Simulation summary

At the r2SCAN+rVV10 level, cubic scandium fluoride shows a ΔE_f of -4.27 eV/atom. Experimentally, it has a formation enthalpy of -1629.2 kJ/mol (298 K).
According to PBE, cubic OsTh (#221) has a net magnetization of 0.00 Bohr magnetons per atom.
At the r²SCAN level, orthorhombic N3Th2V (#71) shows a calculated band-gap energy of 0.00 eV.
According to DD-r2SCANH with spin-orbit coupling, trigonal Zr(HPO3)2 (zirconium phosphite) (#164) has a difference between the lowest direct and fundamental band gaps (E_dir − E_g) in DD-r2SCANH of 0.00 eV.
According to r²SCAN, rhombohedral BaTiO3 (R3m) has an atomic volume of 13.0 Å³ per atom. Experimentally, BaTiO3 (R3m) has a volume of 12.84 Å³/atom (diffraction).
According to PBEsol, tetragonal Ni3Sb3Sc2Tb (#119) has a ΔE_f of -0.94 eV/atom.
According to r²SCAN, the trigonal Cu3Mg5Sb5 (0001) surface (#156) (same facet, different termination) has a surface energy per unit area of 0.63 J/m^2.
According to DD-r2SCANH, CaBe3O4 (Ama2) has a difference between the lowest direct and fundamental band gaps (E_dir − E_g) in DD-r2SCANH of 0.27 eV.
According to our DFT code (PBE-D4), Zn-MOF-74 with Cd substituted at 3 of the six metal sites and N on the linker rings has a PH3 binding strength of 74.1 kJ/mol, a ρ of 1.37 g cm⁻³, a D_i of 11.7 Å and a maximum free sphere diameter D_f of 11 Å.
According to VASP (PBEsol with hybrid band edges), 500 °C-annealed ZnTe with a MgTe content of 34% and sodium doping of 10^17.7 cm⁻³ (growth conditions: 1000 °C, anion share 1, 10^−1 bar hydrogen) has an acceptor ionization energy of 0.104 eV.
According to r²SCAN, monoclinic CeCu2O4Sr (#15) has a ρ of 5.08 g cm⁻³, an energy above the convex hull of competing phases of 33 meV/atom and a cohesive energy E_c of 5.45 eV/atom.
At the r2SCAN+rVV10 level, orthorhombic La5Ni2Rh3 (#71) shows an atomic volume of 23.5 Å³ per atom.
At the PBE level, the NaCl-type mercury telluride (100) surface shows a surface energy per unit area of 0.15 J/m^2.
At the r²SCAN level, Mg2NbGa2B4 (P-3m1) shows a ΔE_f of -0.34 eV/atom.
According to the study of a defect in HSE06 (on r2SCAN+rVV10's structures), hydrogen at an interstitial site in rhombohedral AsK3Se4 (#161) has a donor level below the CBM (HSE06) of 0.75 eV, an acceptor transition level of the defect above the valence band maximum (HSE06) of 1.32 eV and a deepest defect level from the nearest band edge (HSE06) of 0.75 eV.
At the r2SCAN+rVV10 level, the hexagonal InLa2 (10-12) surface (#194) shows a work function Φ of 3.27 eV.